Calculated properties

mBJ gives 4H-zinc sulphide a computed minimum direct band gap of 3.853 eV. Experimentally, it has a band gap of 3.85 eV (4H). PBE gives PtBi (P63/mmc) (on the lattice of PtSn) (remark: doubtful) a mean Fermi velocity ⟨v_F⟩ of 8.722 10⁵ m/s. PBEsol predicts that Ba2N (dibarium nitride) (R-3m) (external pressure of 1 GPa) has an ab-plane ρ × λ of 20.75 10⁻¹⁶ Ω m² and a c-axis resistivity–mean free path product of 63.25 10⁻¹⁶ Ω m². MACE-MPA-0 (machine-learned potential) predicts that TaNbC2 (P4/mmm) has a compression modulus of 362 GPa. mBJ predicts that cubic cadmium telluride has an effective mass of electrons of 0.14 m₀. Measurements on CdTe (F-43m) find an electron mass of 0.1 m_e (zincblende, 300 K). HSE06@PBE predicts that Ca2AsI (R-3m) has a computed band gap of 2.25 eV. PBEsol gives hieratite (potassium fluorosilicate) a lattice parameter a of 8.071 angstrom, a calculated density of 2.783 g/cm^3 and an avg. NN distance r_NN of 1.967 angstrom. Experiment gives it a = 8.13 Å (powder, Debye-Scherrer X-ray diffraction) and a density of 2.66 g/cm³ (cubic). PET-OMAD-S+D3(BJ) (machine-learned potential) gives B2AsSb (P-4m2) (-0.75% biaxial strain in the (001) plane) a V/N of 15.1 Å³/atom. PBE+SOC predicts that HfSiC2 (R3m) has a hole effective mass (harmonic mean over directions) of 1.119 m₀. PBEsol gives delafossite CuAlO2 (R-3m) (+0.75% uniaxial strain along [11-20]) (remark: doubtful) a hole effective mass (harmonic mean over directions) of 2.053 m₀. Measurements on unstrained CuAlO2 (delafossite 3R, R-3m) find a hole mass of 0.9 m_e (single crystal, in the basal plane, 300 K, ARPES). PBEsol predicts that rock-salt LuS (Fm-3m) has an electronic mean free path at room temperature of 4.494 nm. PBEsol gives Cu4Br3Cl (P-43m) a computed band gap of 0.47 eV. WC gives 3C-silicon carbide (F-43m) (-2% [110] uniaxial strain) a hole effective mass (harmonic mean over directions) of 0.504 m₀. Experimentally, unstrained SiC (3C, F-43m) has a hole mass of 0.45 m_e. PET-MAD-S 1.6 (machine-learned potential) predicts that CuIr2W (P4/mmm) has a compression modulus of 242 GPa. SevenNet-0 (machine-learned potential) gives TiTaCu2 (P-6m2) an elastic modulus C11 of 128.0 GPa, an elastic modulus C12 of 155.1 GPa, an elastic modulus C13 of 112.8 GPa, an elastic modulus C33 of 179.1 GPa and an elastic modulus C44 of 40.32 GPa. PET-OMAD-S (machine-learned potential) gives CrCaS4 (I41/amd) a lowest q = 0 optical phonon frequency ν_opt (minus sign if imaginary) of -44.97 cm^-1. r2SCAN gives Mg3Sn2S2 (R-3m) a V/N of 22.8 Å³/atom. HSE06 gives NbFeSb (niobium iron antimonide) (F-43m) a computed band gap of 1.27 eV. Experiment gives it a band gap of 0.51 eV (at an unstated temperature, from high-temperature transport measurements). PET-OMAD-S (machine-learned potential) predicts that Ca3NSb (Pm-3m) has a lowest q = 0 optical phonon frequency ν_opt (minus sign if imaginary) of 116.1 cm^-1, an average lattice thermal conductivity at room temperature of 6.019 W/(m·K) and an isotopically pure lattice thermal conductivity κ_pure at room temperature, averaged over x, y and z of 6.112 W/(m·K). r2SCAN gives ScAlGaN3 (P3m1) an effective mass of electrons of 0.50 m₀. LDA predicts that defect chalcopyrite zinc gallium selenide (I-4) (remark: doubtful: it includes the strain energy of another functional's geometry) has a formation enthalpy of -0.60 eV per atom. PET-OMAD-S (machine-learned potential) gives cubic nickel diarsenide a polycrystalline longitudinal elastic wave velocity v_l of 5.115 km s⁻¹, a transverse elastic wave velocity in the polycrystal of 2.687 km s⁻¹ and a θ_D^el of 358.1 K. LDA predicts that rock-salt calcium selenide (Fm-3m) has a compression modulus of 57 GPa. Experiment gives it a bulk modulus of 51 GPa (equation of state). r2SCAN gives B2 RuSc (Pm-3m) an elastic modulus C44 of 43.80 GPa, a Drude plasma energy ħω_p averaged over directions of 7.594 eV, a direction-averaged ρλ of 6.562 10⁻¹⁶ Ω m², a Poisson's ratio (Voigt–Reuss–Hill average) of 0.335, a polycrystalline longitudinal elastic wave velocity v_l of 5.512 km s⁻¹ and a transverse elastic wave velocity in the polycrystal of 2.748 km s⁻¹.